PBE+rVV10L gives SnGe (Imm2) (+0.5% (001) biaxial strain) an electronic density of states near the Fermi level (within about 0.2 eV) of 0.064 states/eV per atom. PBE+D3 predicts that Si$_{2}$CO$_{6}$ (C2) (+1.2% axial strain in the [010] direction) has a m$_{e}$* of 0.54 m0. PET-OMAD-S (machine-learned potential) predicts that AlB3N3Sb (Pmm2) (remark: doubtful: it includes the strain energy of another functional's geometry) has a formation energy from the elements of -0.17 eV per atom. DFT-PBEsol predicts that CuAu-I AlGaAs$_{2}$ (under biaxial strain of +3% in the (110) plane, other dimensions fixed) has a calculated bandgap energy of 0.53 eV. DFT-r2SCAN gives In$_{4}$GaAs$_{5}$ (Imm2) a longest center-to-vertex distance in the Ga coordination polyhedron of 2.521 Å. DFT (LDA) gives HfTaN (Pm) (ordering with Pm symmetry, 50% of pairs unlike) (remark: doubtful: it includes the strain energy of another functional's geometry) a formation energy from the elements of -1.40 eV per atom. DFT-r2SCAN predicts that Pb$_{2}$HfTiO$_{6}$ (P4mm) (remark: doubtful: it includes the strain energy of another functional's geometry) has a ΔE (vs. Pmm2 phase) of -5.50 meV/atom. When CuGaO2 (Pna21) is measured, the band gap is 1.47 eV (powder, diffuse reflectance absorption edge). DFT-PBEsol predicts that 2H-CuGaO$_{2}$ (P6$_{3}$/mmc) has a calculated direct gap E$_{g}$,dir of 1.606 eV. DFT-PBE gives Al3As2Sb (P3m1) (on the lattice of Ga3As2Sb) a G$_{H}$ of 34.92 GPa, an E$_{Hill}$ of 87.29 GPa, an elastic tensor component C$_{11}$ of 109.7 GPa, an elastic tensor component C$_{12}$ of 34.10 GPa and an elastic tensor component C$_{13}$ of 29.07 GPa. DFT-PBE predicts that RbLuS$_{2}$ (R$\bar{3}$m) (remark: without LO-TO splitting) has a highest-frequency Γ mode without LO–TO splitting of 272 cm^-1. DFT-r2SCAN gives a sheet of CrOBr a valence band maximum below the vacuum level of 6.03 eV. DFT-PBEsol predicts that MgLa$_{6}$Zn (P4/mmm) has an electronic density of states near the Fermi level (within about 0.2 eV) of 1.218 states/eV per atom. DFT-PBE gives Ba2ZrTiO6 (P4mm) (+2% uniaxial strain along [100]) a calculated direct gap E$_{g}$,dir of 2.526 eV. DFT-r2SCAN gives TaVO$_{5}$ (Pm) (remark: doubtful: it includes the strain energy of another functional's geometry) a formation energy from the elements of -2.70 eV per atom. EAM (force field) gives TiMoCo$_{6}$ (P$\bar{6}$m2) (+1.2% (0001) biaxial strain) an elastic strain energy of 3.257 meV/atom and an average in-plane stress (tensile positive) of 3.380 GPa. DFT-PBE predicts that MgAgCd$_{2}$ (Fm$\bar{3}$m) has an electronic density of states near the Fermi level (within about 0.2 eV) of 0.271 states/eV per atom, an average electron speed at the Fermi level of 13.03 10⁵ m/s, an elastic tensor component C$_{11}$ of 49.97 GPa, an elastic tensor component C$_{12}$ of 59.90 GPa, an elastic tensor component C$_{44}$ of 39.42 GPa and a ħω_p (directional average) of 7.976 eV. DFT-PBE predicts that Zr3Sn3N8 (Imm2) has a hole effective mass m$_{h}$* harmonically averaged over directions of 0.695 m0, a G$_{H}$ of 79.29 GPa and an E$_{Hill}$ of 206.8 GPa. As measured, Ag (Fm-3m) has a volume of 17.06 Å³/atom (diffraction). WC gives Ag (Im-3m) a cell volume per atom of 16.9 Å³/atom. DFT-r2SCAN predicts that Li2MnRhF7 (Ima2) has a net magnetic moment μ of 0.00 μ_B/atom. DFT-PBEsol predicts that orthorhombic perovskite SrHfO$_{3}$ (Pnma) has a cell volume per atom of 13.4 Å³/atom. As measured, CdIn2Se4 (I-4) has a band gap of 1.3 eV (β, indirect, absorption edge). GLLB-SC gives defect chalcopyrite CdIn$_{2}$Se$_{4}$ (I$\bar{4}$) a calculated bandgap energy of 1.90 eV. MACE-MPA-0 (machine-learned potential) gives LiNbSe$_{3}$ (P4mm) a softest optical mode frequency at q = 0 (negative if unstable) of 47.42 cm^-1. DFT-r2SCAN gives FeGa$_{3}$ (P4$_{2}$/mnm) (under biaxial strain of +2% in the (001) plane, other dimensions fixed) (remark: doubtful) a m$_{e}$* of 1.09 m0. optB88-vdW gives Cd$_{3}$Hg$_{3}$SSe$_{5}$ (P3m1) a cell volume per atom of 30.0 Å³/atom. DFT-PBE predicts that Sr$_{2}$TiSnO$_{6}$ (P4/mmm) has a m$_{e}$* of 0.40 m0. PET-OMat-S (machine-learned potential) gives Co$_{4}$TiZrSi$_{4}$ (C2/m) a bulk modulus B of 173 GPa. RPBE predicts that GaAl$_{2}$P$_{3}$ (P3m1) has a calculated bandgap energy of 1.66 eV. DFT-PBE gives YSc$_{2}$N$_{3}$ (P$\bar{3}$m1) (remark: doubtful) an elastic tensor component C$_{44}$ of 135.2 GPa, a Poisson's ratio (Hill) of 0.199, an isotropic aggregate V$_{P}$ of 8.665 km s⁻¹, an aggregate shear-wave velocity V$_{S}$ of 5.311 km s⁻¹ and a Debye temperature from elastic wave velocities of 751.1 K. PET-OMat-S (machine-learned potential) gives SrTaTe3 (P63/mmc) a cell volume per atom of 32.0 Å³/atom. LDA+SOC gives a 2D slab of TiSSe (uniaxially strained in-plane by -1.2%, normal to a shortest lattice vector) a work function Φ of 5.73 eV. DFT-PBE predicts that HfZrO4 (Pmmn) has a lattice parameter along the a axis of 3.608 Å, a lattice constant b of 3.608 Å, a c lattice constant of 10.49 Å, a ρ$_{calc}$ of 8.113 g cm⁻³ and a mean NN distance of 2.076 Å. Experiment gives unstrained NaNbO3 (Pbcm) a smallest direct gap of 4.45 eV (295 K, spectroscopic ellipsometry). optB86b-vdW predicts that N-phase NaNbO$_{3}$ (-0.75% axial strain in the [0001] direction) has a calculated direct gap E$_{g}$,dir of 2.822 eV.